DFT-PBEsol predicts that infinite-layer LaNiO2 (at p = 5 GPa) has a D(E) averaged from about 0.2 eV below to about 0.2 eV above E_F of 0.313 states/eV per atom, a Fermi-surface average of v_F of 4.937 10⁵ m/s, a spin polarization P close to the Fermi level of -7.43 % and a maximum site-projected spin moment of 0.109 μB.
EAM (force field) gives Ti2Co3Al2 (No. 160) (remark: doubtful: it relaxed to a cell whose proportions differ from the given one's by over 8%) a lowest zone-center optical phonon frequency (negative if imaginary) of 54.47 cm-1.
AK13 predicts that Rb2ZnGeSe4 (No. 125) has a calculated band gap of 2.36 eV.
PBEsol+DMFT gives Nb6GaGe (No. 200) a largest long-lived d-shell local moment in the paramagnetic state of 0.151 μB, a largest instantaneous d-electron local moment of 1.732 μB and a quasiparticle mass renormalisation of 1.123.
DFT-HSE06 predicts that SiGe4 (No. 166) (at p = 4.5 GPa) has a (V − V_0)/V_0 of -5.062 %.
Measurements on unstrained Nb3B4 (Immm) find a volume of 10.97 Å³/atom (diffraction). DFT-PBEsol predicts that Nb3B4 (No. 71) (biaxially strained by +2% in the (100) plane) has a volume of 10.6 Å³/atom.
DFT-HSE06 gives MgZn3Hg2Te6 (C2) (-1.6% biaxial strain in the (001) plane) a longest Hg–X distance (X = first-shell neighbor) of 2.821 Å and an out-of-plane strain normal to (001) of 1.910 %.
DFT-r2SCAN predicts that MgZn3S2Te2 (No. 160) has a volumetric mass density of 4.495 g/cc, a mean distance to the closest neighbouring atom of 2.457 Å, a cell length a of 4.108 Å and a ⟨d⟩ from the Mg site to its 4 NNs of 2.704 Å.
DFT-r2SCAN gives MgZnPt3Si (No. 160) a formation energy per atom of -0.68 eV per atom.
DFT-PBEsol predicts that Mo6Co7 (R-3m) has a magnetization M of 0.14 Bohr magnetons per atom.
rev-vdW-DF2 gives Sb2STe2 (No. 8) a formation energy per atom of -0.15 eV per atom.
DFT-HSE06 predicts that SrSbAsO6 (P312) has a calculated band gap of 5.02 eV.
SevenNet-0 (machine-learned potential) predicts that K2MnF4 (I4/mmm) has a volume of 17.3 Å³/atom.
Experiment gives Ga2PAs (alloy, F-43m) at ambient pressure a band gap of 2.0 eV (300 K). GW (G₀W₀@PBE) predicts that CuPt-ordered Ga2PAs (R3m) (at 0.5 GPa) has a calculated band gap of 1.86 eV.
MACE-MPA-0 (machine-learned potential) predicts that Ti2AlO (No. 194) has a shear modulus (VRH average) of 85.43 GPa, a VRH-averaged elastic modulus E of 219.0 GPa, a C11 of 244.6 GPa, a C12 of 103.4 GPa, a C13 of 129.9 GPa and a C33 of 307.9 GPa.
In the lab, N2 (solid) shows a density of 1.026 g/cm³ (solid). rev-vdW-DF2 predicts that N (P-1) has a cell length a of 3.943 Å, a lattice parameter b of 3.946 Å, a unit-cell edge length c of 5.246 Å, a volumetric mass density of 1.140 g/cc, a mean distance to the closest neighbouring atom of 1.111 Å and a d_min(N–first shell) of 1.111 Å.
DFT-PBEsol gives La2FeTe (No. 166) a formation energy per atom of -0.41 eV per atom.
DFT-r2SCAN predicts that FeCu2 (No. 69) (biaxially strained by +0.75% in the (001) plane) (remark: not the ground state) has a D(E) averaged from about 0.4 eV below to about 0.4 eV above E_F of 0.793 states/eV per atom and a maximum site-projected spin moment of 2.758 μB.
DFT-PBEsol predicts that CsICl6 (R-3) has a photon energy at which the absorption coefficient reaches 10 μm⁻¹ of 2.509 eV, a reflectance (589 nm) of 22.63 %, a 589 nm refractive index of 2.815, an optical extinction coefficient at a wavelength of 589 nm of 0.000, a 193 nm refractive index of 1.353 and an optical extinction coefficient at a wavelength of 193 nm of 0.001.
DFT-r2SCAN gives CaIr2Al7 (I4/mmm) a C33 of 151.8 GPa, a C44 of 59.98 GPa, a polycrystalline Poisson's ratio ν (Hill average) of 0.272, a longitudinal acoustic velocity (polycrystalline average) of 5.471 km/s, a polycrystalline transverse sound velocity of 3.063 km/s and a Debye temperature from elastic constants of 388.5 K.
optB88-vdW predicts that La2RhIn8 (No. 123) (+2.25% shear deformation between [001] and [110]) has a D(E) averaged from about 0.4 eV below to about 0.4 eV above E_F of 0.436 states/eV per atom.
DFT-HSE06 gives Cd6S2SeTe3 (No. 8) (biaxially strained by -1% in the (001) plane) a calculated E_g^dir of 1.238 eV.
B1WC predicts that SnPb2Si13 (P-42m) has a calculated E_g^dir of 0.179 eV.
r2SCAN+D3(BJ) predicts that TaNbS4 (No. 164) has a D(E) averaged from about 0.4 eV below to about 0.4 eV above E_F of 0.650 states/eV per atom.
DFT-r2SCAN predicts that Mn14CrCo (No. 123) (at p = 4 GPa) has a (V − V_0)/V_0 of -1.274 %.
In experiments on InP (P63mc), the electron mass is 0.078 m_e (nanostructure, along c, magneto-photoluminescence up to 29 T). vdW-DF-cx predicts that WZ indium phosphide has an electron band mass of 0.04 m0.
MACE-MPA-0 (machine-learned potential) gives Sr4ZnCdSi4O2S12 (No. 81) (ε_[100] = +3%, uniaxial) a total energy per atom referenced to zero strain of 3.586 meV atom⁻¹ and a uniaxial stress (tension positive) of 1.624 GPa.
vdW-DF-cx predicts that Ba2Au3Pb4As (No. 115) has a volume of 28.2 Å³/atom.
vdW-DF2 predicts that Mn2Ga2Si (No. 164) (ferromagnetic (11-20) planes stacked antiferromagnetically) has a D(E) averaged from about 0.4 eV below to about 0.4 eV above E_F of 0.797 states/eV per atom and a maximum site-projected spin moment of 1.705 μB.
DFT-PBEsol predicts that Au2CoSn (No. 216) has a D(E) averaged from about 0.2 eV below to about 0.2 eV above E_F of 0.833 states/eV per atom, a Fermi-surface average of v_F of 3.632 10⁵ m/s, a spin polarization P close to the Fermi level of -48.66 % and a maximum site-projected spin moment of 1.279 μB.
DFT-HSE06 gives Sr2Cu2MgO2Se2 (No. 139) (at p = 4 GPa) a (V − V_0)/V_0 of -4.760 %.
LDA+U predicts that CeHI2 (No. 160) has a D(E) averaged from about 0.2 eV below to about 0.2 eV above E_F of 2.498 states/eV per atom, a Fermi-surface average of v_F of 0.176 10⁵ m/s, a spin polarization P close to the Fermi level of 99.99 % and a maximum site-projected spin moment of 0.915 μB.